First-principles data

At the BEEF-vdW level, P₂O₂Se (space group I4/mmm, #139) shows an electronic DOS in a window of about ±0.2 eV centered on the Fermi energy of 0.112 states/eV per atom.

According to HSE06+D3(BJ), Hf2PtS4Se2 (space group P3m1) has a formation energy of -1.35 eV/atom.

According to HSE, Sc2SeO (space group R-3m) has an average volume per atom of 15.2 Å^3/atom.

According to LDA, La2AlInO6 (space group R-3) (remark: doubtful: the cell and its end members may not have kept one structure) has a ΔH_mix relative to LaAlO₃ (R3̄c) and LaInO₃ (R3̄c) of 23.31 meV/atom.

At the HSEsol level, Ti₂Nb₂N₃ (space group I4/mmm, #139) shows an average volume per atom of 11.0 Å^3/atom.

According to PET-OMAD-S (machine-learned potential), Ag₂HgSiSe₂Te₂ (space group Fmm2, #42) has a lowest zone-centre optic mode frequency (negative when imaginary) of 15.81 cm-1.

Measurements on Mo2Se3Te (alloy, P63/mmc) find an optical gap of 1.42 eV (1 layer, photoluminescence peak). According to GW (G0W0 from HSE06), Mo2Se3Te (space group P-6m2) has a calculated band gap Eg of 1.06 eV.

At the SOGGA level, fluorite-type PtIn₂ shows a lowest zone-centre optic mode frequency (negative when imaginary) of 142.0 cm-1.

According to GGA-PBEsol, Pb₂CGe (space group P4̄m2, #115) has a calculated band gap Eg of 0.00 eV.

At the LDA level, Ta₄CuPtAl₄ (space group Amm2, #38) (remark: doubtful: it includes the strain energy of another functional's geometry) shows a formation energy of -0.33 eV/atom.

According to PET-OMat-S (machine-learned potential), Mo2Nb3N5 (space group P-6m2) has a compression modulus of 324 GPa.

According to LDA, TiVMoCu (space group F-43m) has an electronic DOS in a window of about ±0.2 eV centered on the Fermi energy of 1.191 states/eV per atom and a mean Fermi velocity ⟨vF⟩ of 2.666 10⁵ m/s.

At the GGA-PBEsol level, MgHfZnGa (space group Pmmm, #47) (+2.25% biaxial strain in the (010) plane) shows an electronic DOS in a window of about ±0.2 eV centered on the Fermi energy of 0.341 states/eV per atom, a mean Fermi velocity ⟨vF⟩ of 6.121 10⁵ m/s, a strain energy of 9.360 meV/atom and a direction-averaged in-plane stress σip (positive for tension) of 3.733 GPa.

According to GGA-PBEsol, MgNbZnNi (space group F4̄3m, #216) has a compression modulus of 135 GPa.

At the N12 level, CaScCu₂Ga₂ (space group P3̄m1, #164) shows an average volume per atom of 18.1 Å^3/atom.

According to TASK, B₅N₃As₂ (space group Imm2, #44) (on the lattice of B5N3P2) has an electronic DOS in a window of about ±0.2 eV centered on the Fermi energy of 0.029 states/eV per atom.